Calculated properties

SCAN+rVV10 predicts that Sr2CdO3 [Immm, orthorhombic] has a mean atomic volume of 15.6 A^3/atom. OFR2 predicts that ZrFe4Pd [F-43m, cubic] has a formation energy per atom of -0.20 eV per atom. PET-MAD-S 1.6 (machine-learned potential) gives Zn4S2SeTe [I-4, tetragonal] a mean atomic volume of 22.4 A^3/atom. r2SCAN predicts that V3Ag [Cmmm, orthorhombic] has a λep of 1.125 and an electron mean free path at 300 K of 2.523 nm. LC-ωPBE gives CuAgCdGeS3Se [P1] a G_Hill of 25.02 GPa, a Young's modulus (Voigt–Reuss–Hill average) of 67.36 GPa, a maximum zone-centre vibrational frequency of the computational cell of 416.7 cm^-1, an energy of mixing ΔE_mix (reference states: Ag2CdGeS3Se and Cu2CdGeS3Se, both in space group Cm) of 4.852 meV atom⁻¹, a polycrystalline Poisson's ratio ν (Hill average) of 0.346 and a polycrystalline longitudinal sound velocity of 4.549 km/s. In the lab, HGaO2 (α, Pnma) shows an optical gap of 5.27 eV (direct allowed transition, sol-gel dip-coated film on quartz, UV-VIS absorption). HSE06 gives HGaO2 [R-3m] (on the lattice of HAlO2) a calculated Eg^dir of 6.549 eV. PBEsol predicts that ZrSiP2 [Pm, monoclinic] has a bulk modulus B0 of 127 GPa. LDA gives W2CoCu [Pmm2, orthorhombic] a calculated band gap of 0.00 eV. LDA gives CsInSe2 [C2/c] a mean atomic volume of 34.4 A^3/atom. PET-OMAD-S (machine-learned potential) predicts that lithium thioantimonate (Li3SbS4) [P-43m, cubic] has a lowest optical phonon frequency at Γ (imaginary shown as negative) of 112.1 cm^-1. TASK predicts that CuInSiS4 [I-4, tetragonal] has a conduction-band effective mass of 0.37 m₀. r2SCAN+D3(BJ)-ATM gives strontium aluminum niobate (Sr2AlNbO6) [Fm-3m, cubic] (+1.6% uniaxial strain parallel to [110]) a mean atomic volume of 11.8 A^3/atom. optPBE-vdW predicts that Zr3As [Pm-3n, cubic] has a polycrystalline Poisson's ratio ν (Hill average) of 0.361, a polycrystalline longitudinal sound velocity of 4.564 km/s, a shear sound speed (polycrystalline) of 2.131 km/s and a Debye temperature (elastic) of 260.4 K. PBEsol gives Fr2AgBiBr6 [Fm-3m, cubic] a reciprocal of the direction-averaged inverse hole effective mass of 0.351 m₀, a G_Hill of 9.83 GPa, a Young's modulus (Voigt–Reuss–Hill average) of 26.29 GPa, a c11 of 45.14 GPa, a c12 of 17.76 GPa and a c44 of 7.86 GPa. HSE06 predicts that SbGaSO6 [P312, trigonal] has a calculated Eg^dir of 2.733 eV. Measurements on InS (Pnnm) find a volume of 23.29 Å³/atom (diffraction). PET-MAD-S 1.6+D3(BJ) (machine-learned potential) gives indium monosulfide (InS) [R3m, rhombohedral] a mean atomic volume of 26.2 A^3/atom. Experimentally, SrAg4Sb2 (R-3m) has a = 4.74, c = 25.029 Å (295 K, diffraction). PBEsol predicts that SrAg4Sb2 [R-3m] has a unit cell dimension a of 4.682 angstrom, a unit-cell parameter c of 24.84 angstrom, a calculated density of 8.054 g/cc and an avg. NN distance rNN of 2.862 angstrom. When NaS (P-62m) is measured, the formation enthalpy is -397 kJ/mol for Na2S2 (298 K). r2SCAN+D4 gives alpha-sodium disulfide (remark: doubtful: it includes the strain energy of another functional's geometry) a formation energy per atom of -1.06 eV per atom. MACE-MPA-0 (machine-learned potential) gives SrMgAsBr [P4/nmm, tetragonal] (remark: without LO-TO splitting) a highest-frequency Γ mode without LO–TO splitting of 237 cm^-1. r2SCAN predicts that Ca2HgF6 [Immm, orthorhombic] ((001) in-plane biaxial strain of -1.2%) has an E(ε) − E(0) of 1.747 meV atom⁻¹ and a direction-averaged in-plane stress σip (positive for tension) of -1.728 GPa. Measurements on Si2N2O (Cmc21) find a volume of 11.82 Å³/atom (diffraction). GAM gives sinoite (disilicon dinitride oxide) a mean atomic volume of 11.9 A^3/atom. HSE06 predicts that Cs2TlInF6 [Fm-3m, cubic] has a mean atomic volume of 21.8 A^3/atom. LDA predicts that Sr2Ge [Fm-3m] has a calculated band gap of 0.31 eV. optB86b-vdW gives Rb2HfCl2I4 [C2/m, monoclinic] a calculated Eg^dir of 2.354 eV.